Task: estimate the DFT (r2SCAN) result for ordered ZrAs0.2P0.8 [Immm].
Answer: volume 19 Å³ per atom

Q: What does DFT (r2SCAN) give for Ag2Au2Ge [C2/m]?
A: The volume is 18 Å³ per atom.

Experiment gives C4H6Cl2CuN2O2 (Pc) a volume of 10.95 Å³/atom (100 K, diffraction).
Q: What does r2SCAN+rVV10 give for C4H6Cl2CuN2O2 [Pc]?
A: The volume is 11 Å³ per atom.

Task: estimate the DFT (r2SCAN) result for La2WCrC3 [Cm].
Answer: volume 16 Å³ per atom

Task: estimate the DFT (r2SCAN) result for LaRhAgGa2 [P4/nmm].
Answer: volume 20 Å³ per atom

Q: What does r2SCAN+U+rVV10 give for RbPbMn2Cl8 [P-3]?
A: The volume is 28 Å³ per atom.

Q: What does DFT (r2SCAN) give for Zr2BiAs [P63/mmc]?
A: The volume is 23 Å³ per atom.

In the lab, K4B10O15(OH)4 (C2/c) shows a volume of 11.06 Å³/atom (293 K, diffraction).
Q: What does DFT (r2SCAN) give for K4B10O15(OH)4 [C2/c]?
A: The volume is 11 Å³ per atom.